Simulation summary

With LDA, we obtain for rhombohedral GaAlO3 in R3c, rhombohedral a calculated band gap of 4.17 eV. When GaAlO3 (alloy, R-3c) is measured, the band gap is 6.45 eV (film, XPS energy-loss onset). With HSE06@PBE, we obtain for monoclinic Cd3SSeTe in Cc, monoclinic a calculated band gap of 1.29 eV. With PBEsol, we obtain for cubic perovskite RbPbI3 a calculated band gap of 1.19 eV. Calculations on Y2TaNbO8 in P-4m2 (-0.5% biaxial strain in the (100) plane) with HSE06@PBE yield a calculated band gap of 3.87 eV. With WC, we obtain for trigonal ordered Ga0.5Al0.5Bi in P3m1, trigonal (cell parameters taken from GaAlSb2) a calculated band gap of 0.00 eV. Calculations on Sr2CaCl6 in I4/mmm (on the lattice of Ba2CaCl6) with HSE06@PBE yield a calculated band gap of 4.91 eV. Calculations on tetragonal Ca3ZnO4 in P4/mmm, tetragonal with r²SCAN+rVV10 yield a calculated band gap of 3.01 eV. With mBJ, we obtain for tetragonal CuTlSn2P4 in I-4, tetragonal a calculated band gap of 0.43 eV. Calculations on α-SeBr (under biaxial strain of +1.6% in the (010) plane, other dimensions fixed) with rSCAN yield a calculated band gap of 1.05 eV. With GW (G0W0 from PBE), we obtain for trigonal TiSiC2 in P3m1, trigonal (under 3 GPa) (remark: doubtful: the step to a band edge, which was taken from another method's bands, may not hold here) a calculated band gap of 1.65 eV. Calculations on rhombohedral In4Ga3P2As5 in R3m, rhombohedral (ε_biax = -1.2% in the (0001) plane) with PBE yield a calculated band gap of 0.00 eV. Calculations on cubic BaB6 in Pm-3m, cubic with RPBE+D3 yield a calculated band gap of 0.00 eV. With PBEsol, we obtain for hexagonal VMoN2 in P6_3/mmc, hexagonal (cell parameters taken from MnMoN2) a calculated band gap of 0.00 eV. With LDA, we obtain for tetragonal ordered W0.75Mo0.25Se3 in P4, tetragonal (under 1 GPa) (remark: doubtful: the gap is so narrow that the bands may be crossed or inverted) a calculated band gap of 0.13 eV. With GW (G0W0 from PBE), we obtain for orthorhombic GeSe (uniaxially strained by -0.75% along [001]) a calculated band gap of 1.15 eV. In the lab, unstrained GeSe (Pnma) shows a band gap of 1.13 eV (single crystal, room-temperature absorption). Calculations on monoclinic LaLu5Al2O12 in Cm, monoclinic with PBE yield a calculated band gap of 4.04 eV. With GW (G0W0 from PBE), we obtain for A-type Y2O3 in P-3m1 (+4.5% shear strain between [11-20] and [0001]) a calculated band gap of 5.81 eV. In the lab, unstrained Y2O3 (Ia-3) shows a band gap of 5.7 eV. With PBE+D2, we obtain for a two-dimensional crystal of InS a calculated band gap of 2.22 eV. Calculations on rhombohedral Si5P6O25 in R-3, rhombohedral with PBEsol yield a calculated band gap of 5.57 eV. With HSE06@PBE, we obtain for hexagonal SiO2 in P6_422, hexagonal (uniaxially strained by +2.4% along [1-100]) a calculated band gap of 7.32 eV. In experiments on unstrained SiO2 (hexagonal, P3121), the band gap is 8.9 eV (direct). Calculations on orthorhombic ScTaO4 in Cmmm, orthorhombic (ε_biax = -3.6% in the (001) plane) with SCAN yield a calculated band gap of 3.02 eV. Calculations on orthorhombic Cu3TaSe2S2 in Cmm2, orthorhombic (under biaxial strain of +2% in the (001) plane, other dimensions fixed) with MS2 yield a calculated band gap of 1.75 eV. Calculations on orthorhombic GaB5N4P2 in Amm2, orthorhombic (under 2 GPa) with GFN1-xTB (tight binding) yield a calculated band gap of 0.00 eV. Calculations on La2FeAlO6 in R-3 (-1.2% uniaxial strain along [1-100]) with PBEsol (remark: doubtful: the run may have ended in a false, metastable or unconverged electronic or spin state) yield a calculated band gap of 0.00 eV.